First-principles data

DFT-PBEsol gives the (0001) surface of alpha-quartz SiO2 (P3221) (5.5 Å film) an average nearest-neighbor distance of 1.576 Å, a separation of the film's two opposite outermost atomic planes of 4.484 Å and a shortest interatomic contact of 1.521 Å.
DFT-PBEsol gives neutral Sn on the Ge site (next to 1 Ge and 3 Sn) in cubic Sn3Ge5 (P-43m) (in the germanium-rich limit, using a cell of 32 atoms) a ΔE_f of 0.02 eV.
DFT-PBE gives the (100) face of monoclinic Al2Cu (C2/m) (13.4-Å-thick slab) an electronic density of states near the Fermi level (within about 0.2 eV) of 0.362 states/eV per atom.
DFT-PBE predicts that rock-salt TiN (Fm-3m) has a cell volume per atom of 9.6 Å³ per atom. Experiment gives it a volume of 9.51 Å³/atom (diffraction).
DFT-PBEsol predicts that a Fe dopant on a Co site (6-fold site) in CaCu5-type YCo5 (x_Fe = 3.33%) has an a of 4.847 Å, a lattice constant c of 3.896 Å, an average nearest-neighbor distance at the 6-coordinate dopant site of 2.406 Å and a volumetric strain based on volume per atom of 0.293 %.
DFT-PBE predicts that the (11-20) face of ferroelectric lithium metatantalate (10.3-Å-thick slab) (remark: doubtful: it includes the strain energy of another functional's geometry) has an E_surf of 1.19 J/m².
SevenNet-0 (machine-learned potential) gives monoclinic Ti3CrN4 (C2/m) a bulk modulus B_0 of 236 GPa.
DFT (r2SCAN) predicts that Ag substituting for Zn (site 2 of 2) in Cd2HgZn2S5 (R3m) (1 in 8) has an a of 4.017 Å, a lattice constant c of 49.86 Å, an average nearest-neighbor distance at the 4-coordinate dopant site of 2.527 Å and a volumetric strain based on volume per atom of 0.602 %.
DFT-PBE predicts that a neutral Se-on-Te antisite in a sheet of Sb2Se2Te (35-atom cell, from the pure elements) (remark: doubtful: it includes the strain energy of another functional's geometry) has a ΔE_f of -0.28 eV.
DFT-PBEsol predicts that a neutral Pt vacancy (site 2 of 3) in trigonal IrPt3Al6 (P3m1) (supercell of 30 atoms) has an electronic density of states near the Fermi level (within about 0.4 eV) of 0.265 states/eV per atom.
DFT-PBE predicts that a neutral Zn vacancy in tetragonal ZnSe (zinc monoselenide) (I-4m2) ((001)-oriented, in-plane biaxial strain of -1%, supercell size 32 atoms) has an average outward displacement of the defect's nearest neighbors of -0.126 Å and a largest atomic shift in the host crystal of 0.128 Å.
DFT-PBEsol gives orthorhombic Nb2AsP (Imm2) (remark: doubtful) an electronic density of states near the Fermi level (within about 0.2 eV) of 0.173 states/eV per atom.
DFT-PBEsol gives the (001) face of monoclinic TiMo (P2_1/m) (10.1-Å-thick slab) an electronic density of states near the Fermi level (within about 0.2 eV) of 1.323 states/eV per atom.
DFT-PBEsol gives the (100) face of orthorhombic Si5C (Imm2) (5.3-Å-thick slab) an electronic density of states near the Fermi level (within about 0.2 eV) of 0.548 states/eV per atom.
DFT-PBEsol gives orthorhombic In2AlP2Sb (Imm2) (remark: without LO-TO splitting) a highest phonon wavenumber at q = 0 (without LO–TO splitting) of 368 cm^-1.
DFT-PBEsol predicts that Mg substituting for Ca in CaNiH3 (Pm-3m) (1 in 8) (remark: doubtful) has a substitutional energy of 1.42 eV.
DFT (r2SCAN) gives a neutral F interstitial in trigonal GaB2As3 (P3m1) (supercell of 36 atoms) an electronic density of states near the Fermi level (within about 0.4 eV) of 0.058 states/eV per atom.
DFT-PBEsol gives tetragonal ScInN2 (P4/mmm) an enthalpy of formation of -0.89 eV atom⁻¹.
HSE06@PBE gives a sheet of Bi2Te2S (R-3m) (2 layers) a theoretical bandgap energy of 0.86 eV. Measurements on bulk Bi2Te2S (R-3m) find a band gap of 0.22 eV (polycrystal, from the Seebeck coefficient against temperature).
PBE+D3(BJ) predicts that monoclinic NbWTe4 (Cm) has a cell volume per atom of 24.5 Å³ per atom.
MACE-MPA-0 (machine-learned potential) predicts that monoclinic Hg4S2SeTe (Cm) has a Voigt–Reuss–Hill shear modulus of 13.14 GPa, an E_Hill of 35.54 GPa, a Poisson's ratio from the Hill-averaged bulk and shear moduli of 0.352, a longitudinal sound speed in the polycrystalline material of 2.816 km/s, a transverse wave speed c_T in a polycrystalline solid of 1.344 km/s and a Debye temperature from elastic constants of 143.9 K.
RPBE gives a N dopant on an O site (4-fold site) in rhombohedral Pt3PO4F3 (R3) (x_N = 12.5%) a total magnetization of the cell of 1 Bohr magnetons and a maximum spin magnetic moment on a single atom of 0.148 Bohr magnetons.
PET-OMat-S (machine-learned potential) predicts that orthorhombic Ta3NbO10 (Amm2) has a cell volume per atom of 17.8 Å³ per atom.
PBE0@PBE predicts that the (11-20) surface of CuPt-ordered InGaP2 (R3m) (6.1 Å film) has an E_vac − E_VBM of 6.05 eV.